First-principles data

spinel CdAl2O4 in Fd-3m; DFT-LDA; calculated electronic band gap 2.87 eV
(1 1 0)-oriented strontium stannate surface in Cmcm, #63, film thickness 6.1 Å; AM05; IP 5.12 eV [lab value: SrSnO3 (Pnma): ionisation energy 8.024 eV (film, 11 nm, in situ UPS)]
K₂CdSnS₄ in I4̄, #82; DFT-LDA; effective mass of electrons 0.31 m0
(101̄1)-oriented mu-Ta₆Co₇ surface, film thickness 12.3 Å; r²SCAN; work function Φ 4.26 eV
Ba₃FeNb₂O₉ in P3̄m1, #164; r²SCAN; calculated electronic band gap 0.00 eV
wolframite-type gallium tantalate in P2/c, #13, Ca_Ga, 1/4 substitution; HSE (remark: doubtful: it includes the strain energy of another functional's geometry); energy of substitution 0.58 eV
(1 0 0)-oriented potassium aurate surface in Cmcm, #63, film thickness 10.8 Å; HSE; IP 4.77 eV
(0 1 0)-oriented In₂AlAs₃ surface in Imm2, #44, film thickness 18.9 Å; LAK; IP 5.25 eV
Ag₅Cu in P3̄m1, #164, Li_Cu, 1/4 substitution; TM; electronic DOS in a window of about ±0.4 eV centered on the Fermi energy 0.257 states/eV per atom
Sc₄PtAu₂Zn in R3̄m, #166, Ga_Pt, 1/4 substitution; GGA-PBEsol; electronic DOS in a window of about ±0.4 eV centered on the Fermi energy 0.768 states/eV per atom
Na₃Mn₂SbO₆ in C2/m, #12, neutral V_Mn, 48-atom supercell; GGA-PBEsol (remark: doubtful: the moment doesn't fit the electron count, so bands are partly filled on this k-mesh); net spin magnetic moment per cell 3.675 μ_B; maximum atom-resolved spin moment 4.177 μ_B
Mg₂YAg in Imm2, #44; r²SCAN; θ_D^el 287.4 K